Computed values

formula & space group & case & functional & remark & result & observed \\
\hline
In$_2$SSb$_2$Se$_2$Te$_3$ & Pm, no. 6 & - & r²SCAN+D3(BJ) & - & mass density 5.375 g/cm^3; nearest-neighbor distance averaged over all atoms 2.643 Å; lattice parameter along the a axis 6.577 Å; lattice parameter b 5.849 Å; lattice parameter c 8.457 Å; lattice parameter β (conventional cell) 96.68 degrees & - \\
LuNbO4 & P4/nbm & - & mBEEF & - & effective mass of electrons 3.51 mₑ & - \\
B$_2$Ta$_2$V & P4/mbm, no. 127 & in the VMo$_2$B$_2$ lattice & PBEsol & - & basal-plane ρ$_e$-ph at room temperature 7.616 uOhm cm; phonon-limited electrical resistivity ρ$_c$ at room temperature 5.198 uOhm cm; e-ph coupling constant 0.146; mean free path of electrons at room temperature 21.54 nm & - \\
Al$_2$GaNP$_2$ & Imm2, no. 44 & - & r2SCAN & - & volume 16.8 Å³ per atom & - \\
Be$_2$MgS$_2$Se$_2$Zn & P2, no. 3 & - & PBEsol+U & - & volume 18.6 Å³ per atom & - \\
NiSn & P6$_3$/mmc, no. 194 & - & PBEsol & - & density of electronic states g(E) within roughly 0.2 eV on either side of the Fermi level 0.522 states/eV per atom; average Fermi velocity 6.932 10⁵ m/s; isotropically averaged Drude plasma energy 7.022 eV; unscreened plasma energy in the basal plane 7.738 eV; ω$_p$ ∥ c 5.310 eV; ⟨ρλ⟩ (orientational average) 8.375 10⁻¹⁶ Ω m² & - \\
AgAu$_2$InSb$_2$ & P-4m2, no. 115 & - & HSE06 & - & density of electronic states g(E) within roughly 0.2 eV on either side of the Fermi level 0.283 states/eV per atom & - \\
CaMgO$_2$ & P3$_1$21, no. 152 & - & r2SCAN & without LO-TO splitting & highest optical phonon frequency at Γ 644 cm^-1 & - \\
Au$_5$Pt$_3$ & P4/mmm, no. 123 & - & LDA & doubtful: it includes the strain energy of another functional's geometry & formation energy 0.06 eV per atom & - \\
BaS$_3$ & P-42$_1$m, no. 113 & - & AM05 & - & volume 24.2 Å³ per atom & BaS3 (P21212): volume 24.16 Å³/atom (diffraction) \\
CdInLaSr & F-43m, no. 216 & - & HSE06 & - & density of electronic states g(E) within roughly 0.2 eV on either side of the Fermi level 0.465 states/eV per atom; average Fermi velocity 4.830 10⁵ m/s & - \\
AlSiTe3 & P-31m & - & rVV10 & without LO-TO splitting & highest optical phonon frequency at Γ 476 cm^-1 & - \\
GeLi$_2$MgTe$_4$ & I-4, no. 82 & - & PET-MAD-S 1.6 (machine-learned potential) & without LO-TO splitting & highest optical phonon frequency at Γ 340 cm^-1 & - \\
Cd$_5$SSe$_3$Te$_2$Zn & Cm, no. 8 & - & r2SCAN & - & formation energy -0.70 eV per atom & - \\
Pd$_3$PtSi$_4$Ti$_2$Zr$_2$ & Fmm2, no. 42 & - & PBEsol & - & effective mass of electrons 0.96 mₑ & - \\
Ag2CO3 & P21/m & - & SevenNet-0 (machine-learned potential) & - & volume 13.5 Å³ per atom & volume 12.57 Å³/atom (diffraction) \\